First-principles data

[vdW-DF3-opt2] CdCs₂S₂ [Ibam, #72]: calculated widest band gap in the vicinity of the Fermi level = 2.100 eV, calculated electronic gap between occupied and empty levels = 2.100 eV
[DFT-HSE06] AlAsGa₅N₅ [P3, #143], neutral N vacancy defect (VN) (site 3 of 3), 36-atom cell: calculated widest band gap in the vicinity of the Fermi level = 1.471 eV, calculated electronic gap between occupied and empty levels = 0.447 eV, net magnetic moment of the simulation cell (spin only) = 1 μB, largest atomic spin magnetic moment = 0.132 μB
[rev-vdW-DF2] Ba₂BiNbO₆ [R3, #146], neutral native Ba interstitial (Baᵢ), 30-atom cell: calculated widest band gap in the vicinity of the Fermi level = 1.909 eV, calculated electronic gap between occupied and empty levels = 0.114 eV [experiment: Ba2BiNbO6 (double perovskite, R-3): band gap 2.8 eV (film, 300 K, UV-vis-NIR absorption)]
[HSE12s] SrCu2B2O6 [I4/mcm], Ge substituting for B, 1 in 8 (remark: not the ground state): calculated widest band gap in the vicinity of the Fermi level = 2.243 eV, calculated electronic gap between occupied and empty levels = 2.243 eV, net magnetic moment of the simulation cell (spin only) = 9 μB, largest atomic spin magnetic moment = 0.834 μB
[DFT-r2SCAN] BiO₆ScZn₂ [R3, #146], neutral Sc-on-Zn antisite defect (ScZn) (site 1 of 2), 40-atom cell: calculated widest band gap in the vicinity of the Fermi level = 2.416 eV, calculated electronic gap between occupied and empty levels = 0.230 eV
[DFT-HSE06] β-MgMoO4 [C2/m], Se substituting for O (site 1 of 5), 1 in 32: calculated widest band gap in the vicinity of the Fermi level = 4.189 eV, calculated electronic gap between occupied and empty levels = 4.189 eV [experiment: undoped MgMoO4 (C2/m): band gap 4.97 eV (single crystal, optical absorption edge)]
[DFT-HSE06] K₂PbSe₄Zr [P2/m, #10], substitutional P impurity at the Se site (PSe) (6-fold site), 1 in 16: calculated widest band gap in the vicinity of the Fermi level = 1.028 eV, calculated electronic gap between occupied and empty levels = 0.000 eV
[AM05] chalcopyrite copper gallium disulfide, substitutional Fe impurity at the Ga site (FeGa), 1 in 8 (remark: doubtful: the moment doesn't fit the electron count, so bands are partly filled on this k-mesh): calculated widest band gap in the vicinity of the Fermi level = 0.201 eV, calculated electronic gap between occupied and empty levels = 0.000 eV [experiment: undoped CuGaS2 (I-42d): band gap 2.49 eV]
[r2SCAN+D3(BJ)] GePt₄Si₃Ti₄ [I4̄2m, #121], neutral Cu in an interstitial position (Cuᵢ), 24-atom cell: calculated widest band gap in the vicinity of the Fermi level = 1.033 eV, calculated electronic gap between occupied and empty levels = 0.000 eV
[DFT (LDA)] CdCsLiTe₂ [I4̄m2, #119], substitutional K impurity at the Cs site (KCs), 1 in 9: calculated widest band gap in the vicinity of the Fermi level = 1.379 eV, calculated electronic gap between occupied and empty levels = 1.379 eV
[DFT-HSE06] HfTi5N4O6 [Cm]: calculated widest band gap in the vicinity of the Fermi level = 2.931 eV, calculated electronic gap between occupied and empty levels = 2.931 eV
[B3PW91] SSe₂ [P2₁, #4], neutral Se vacancy defect (VSe) (site 2 of 2), 48-atom cell: calculated widest band gap in the vicinity of the Fermi level = 1.754 eV, calculated electronic gap between occupied and empty levels = 1.754 eV
[DFT-HSE06] LaPSeSr [R3m, #160], neutral Sr-on-La antisite defect (SrLa), 28-atom cell: calculated widest band gap in the vicinity of the Fermi level = 1.522 eV, calculated electronic gap between occupied and empty levels = 0.000 eV
[DFT-HSE06] gamma-silicon nitride [Fd3̄m, #227], substitutional Mg impurity at the Si site (MgSi) (6-fold site), 16.7% Mg: calculated widest band gap in the vicinity of the Fermi level = 2.290 eV, calculated electronic gap between occupied and empty levels = 0.000 eV, net magnetic moment of the simulation cell (spin only) = 2 μB, largest atomic spin magnetic moment = 0.257 μB [experiment: undoped Si3N4 (Fd-3m): band gap 4.85 eV (powder, soft X-ray emission and absorption)]
[HISS] Bi2Fe4O9 [Pbam], Mg substituting for Bi, 1 in 4 (remark: not the ground state; doubtful): calculated widest band gap in the vicinity of the Fermi level = 1.735 eV [experiment: undoped Bi2Fe4O9 (Pbam): band gap 2.1 eV (approximate value)]
[HISS] CuAu-ordered CuInS2 [P-4m2], Te substituting for S, 1 in 16: calculated widest band gap in the vicinity of the Fermi level = 1.660 eV, calculated electronic gap between occupied and empty levels = 1.660 eV [experiment: undoped CuInS2 (chalcopyrite, I-42d): band gap 1.43 eV]
[DD-PBE0] 6H-silicon carbide, substitutional Ge impurity at the C site (GeC) (site 3 of 3), 1 in 24: calculated widest band gap in the vicinity of the Fermi level = 1.141 eV, calculated electronic gap between occupied and empty levels = 1.141 eV [experiment: undoped SiC (6H, P63mc): band gap 2.86 eV (300 K)]
[DFT-HSE06] stannite Cu2ZnSiTe4 [I-42m]: calculated widest band gap in the vicinity of the Fermi level = 1.124 eV, calculated electronic gap between occupied and empty levels = 1.124 eV [experiment: band gap 1.47 eV (tetragonal)]
[DFT-r2SCAN] LiHZnCO4 [Pmn21], Se substituting for O (site 3 of 4), 1 in 16: calculated widest band gap in the vicinity of the Fermi level = 3.539 eV, calculated electronic gap between occupied and empty levels = 3.539 eV
[DFT-PBEsol] BeGeNa₂Se₄ [I4̄, #82], substitutional Bi impurity at the Ge site (BiGe), 1 in 4: calculated widest band gap in the vicinity of the Fermi level = 0.915 eV, calculated electronic gap between occupied and empty levels = 0.000 eV
[B3LYP] O₆ScY₃ [R3̄, #148], substitutional Ti impurity at the Y site (TiY), 1 in 12: calculated widest band gap in the vicinity of the Fermi level = 3.221 eV, calculated electronic gap between occupied and empty levels = 3.221 eV, net magnetic moment of the simulation cell (spin only) = 1 μB, largest atomic spin magnetic moment = 0.755 μB
[CAM-B3LYP] MgAl2O4 [Cmcm], P substituting for Mg, 1 in 10: calculated widest band gap in the vicinity of the Fermi level = 6.013 eV, calculated electronic gap between occupied and empty levels = 6.013 eV, net magnetic moment of the simulation cell (spin only) = 1 μB, largest atomic spin magnetic moment = 0.273 μB
[DFT-HSE06] GeO₆ScTa [P4₂nm, #102]: calculated widest band gap in the vicinity of the Fermi level = 4.052 eV, calculated electronic gap between occupied and empty levels = 4.052 eV
[DFT-HSE06] Al2Se2Te [I41md], I substituting for Te, 1 in 8: calculated widest band gap in the vicinity of the Fermi level = 1.984 eV, calculated electronic gap between occupied and empty levels = 0.831 eV, net magnetic moment of the simulation cell (spin only) = 1 μB, largest atomic spin magnetic moment = 0.144 μB